DFT results

[EAM (force field)] ordered Zr0.5Ti0.5Fe [P4/mmm]: average volume per atom = 14.8 Å³/atom
[rVV10] ordered SnSe1.5Te0.5 [Pmn21] (remark: doubtful: it relaxed to a cell whose proportions differ from the given one's by over 8%; without LO-TO splitting): highest optical phonon frequency at Γ = 197 cm^-1
[DFT-r2SCAN] HfGeO4 [P4/nbm], (100) surface, 5.1 Å film: surface energy γ = 0.94 J m-2
[DFT-PBEsol] Ni8Te [I4/mmm], (001) surface, 7.2 Å film: surface energy γ = 2.02 J m-2
[SCAN] ordered Rb0.5Na0.5Mg0.5Cd0.5Bi [Pmm2]: enthalpy of mixing ΔH_mix from the P4mm end members RbNaMg2Bi2 and RbNaCd2Bi2 = -11.79 meV atom⁻¹
[DFT-r2SCAN] ZrTi5C6 [C2/m], neutral missing C atom (VC) (site 1 of 2), 36 atoms per supercell: average outward relaxation of the first-neighbor shell around the defect = 0.091 Å, displacement d_max of the most displaced host atom = 0.116 Å
[DFT-HSE06] GeS [P63mc], two-dimensional structure, 1 monolayer: calculated E_g^dir = 3.508 eV [experiment: bulk GeS (Pnma): smallest direct gap = 1.7 eV (single crystal, 20 K, photoreflectance)]
[MACE-MPA-0+D3(BJ) (machine-learned potential)] ordered Hf0.75Zr0.25S0.5Se1.5 [P3m1], neutral antisite Se on the S sublattice (SeS) (site 2 of 2), supercell size: 36 atoms, reference: pure elements: E_f = 0.45 eV
[N12] CaPd4Zn2 [I4/mmm]: average DOS within approximately ±0.4 eV of the Fermi level = 0.372 states/eV per atom
[DFT-PBEsol] YScCSe [R3m], neutral Xe interstitial (Xe_i), supercell size: 64 atoms, reference: pure elements: E_f = 7.77 eV
[DFT-r2SCAN] CaZrNi2Sb2 [R3m]: average volume per atom = 20.4 Å³/atom
[PBEsol+DMFT] HfTi2SiO8 [P2]: largest long-lived d-shell local moment in the paramagnetic state = 0.037 μ_B, maximum instantaneous local moment of a d shell = 1.163 μ_B
[DFT (LDA)] wurtzite AlN [P63mc], Nb on the Al site (NbAl), 1 in every 24 substituted (remark: doubtful: differences from other cells or methods may come from unequal k-meshes, smearings or other settings): max. atomic spin moment m_s = 1.313 μ_B
[DFT-r2SCAN] CaPdIn4 [P21/m], neutral In vacancy (next to 3 Ca, 6 In and 3 Pd), 24-atom cell: average outward relaxation of the first-neighbor shell around the defect = -0.050 Å, displacement d_max of the most displaced host atom = 0.140 Å
[DFT-r2SCAN] Ra2LaOsO6 (110) surface [Fm-3m], 6.1 Å thin film (remark: not the ground state): CBM depth below vacuum = 2.27 eV
[DFT-r2SCAN] Ta3Nb2Fe [Cmmm]: cell parameter a = 4.548 Å, unit-cell edge length b = 13.68 Å, unit-cell edge length c = 3.256 Å, D_calc = 12.86 g/cm^3, mean nearest-neighbour (NN) spacing = 2.753 Å, minimum atomic pair distance r_min = 2.707 Å
[DFT-r2SCAN] Li2PbS2Se [Cmc21]: formation enthalpy = -0.87 eV atom⁻¹
[DFT-PBEsol] Ba2SnBi2 [P4/mbm], neutral H interstitial, 30-atom cell: average DOS within approximately ±0.4 eV of the Fermi level = 0.454 states/eV per atom
[DFT-r2SCAN] In7P2Sb5 [Cm], Cd substituting for In (site 4 of 7), 1 in 21: cell parameter a = 7.780 Å, unit-cell edge length b = 4.490 Å, unit-cell edge length c = 26.00 Å, mean dopant–neighbour distance over the 4 closest atoms = 2.773 Å, ΔV/V (per-atom volumes) = -0.435 %
[MS-B86bl] SnTaVS6 [Cm], two-dimensional structure, 2 layers thick: magnetic moment per atom = 0.22 μB per atom
[r2SCAN+rVV10] BaNi2Ge [R-3m]: average volume per atom = 20.2 Å³/atom
[r2SCAN+rVV10] Ti2FeIr [Fm-3m], neutral O interstitial, 32-atom cell, from the pure elements (remark: doubtful: it includes the strain energy of another functional's geometry): E_f = -2.70 eV
[DFT-PBEsol] ordered ZnSe0.6Te0.4 (11-20) surface [R3m], 8.2 Å thin film: CBM depth below vacuum = 3.67 eV
[DFT-PBEsol] Pb3Sn2S2Se3 (11-20) surface [R3m], 8.4 Å thin film (remark: doubtful: the cells may differ in a second way, such as a distortion that only some of them made, so their differences needn't come from the stated change): calculated E_g^dir = 0.944 eV
[optB88-vdW] Nb12Ga6BC5 [P-31m] (remark: doubtful: it includes the strain energy of another functional's geometry): enthalpy of mixing ΔH_mix from the P63/mmc end members Nb2GaC and Nb2GaB = -6.303 meV atom⁻¹
[PBEsol+SOC] C15 PuRh2: average DOS within approximately ±0.4 eV of the Fermi level = 2.000 states/eV per atom, max. atomic spin moment m_s = 4.508 μ_B, maximum magnitude of the site-projected orbital moment = 2.520 μ_B
[SG4] Sb2SeTe2 [P-1], Cl on the Se site (ClSe) (6-fold site), 1 in every 6 substituted (remark: doubtful: it includes the strain energy of another functional's geometry): energy of substitution = 0.10 eV
[DFT (LDA)] Ag3AuIn4O8 [R-3m] (remark: doubtful): directionally averaged hole effective mass (harmonic mean) = 0.794 m_e
[SOGGA11] Mn7FeAl8 [Cmmm], mid pair (remark: doubtful: it includes the strain energy of another functional's geometry): energy of the pair relative to the two isolated defects = 0.126 eV
[DFT-r2SCAN] Zr2Sn (100) surface [P4/nmm], 10.2 Å thin film: WF = 3.77 eV
[DFT-PBEsol] Y2Pd5Ag [I4/mmm], Mg on the Ag site (MgAg), 1 in every 4 substituted (remark: doubtful): energy of substitution = -0.06 eV
[rVV10] Rb2PtH6 (110) surface [Fm-3m], 8.9 Å thin film (remark: doubtful: it includes the strain energy of another functional's geometry): surface energy γ = 0.29 J m-2